Task: estimate the r²SCAN+rVV10 result for strontium monoxide [No. 221].
Answer: atomic volume 15 Å3/atom
In the lab, SrO (Fm-3m) shows a volume of 14.99 Å³/atom (diffraction).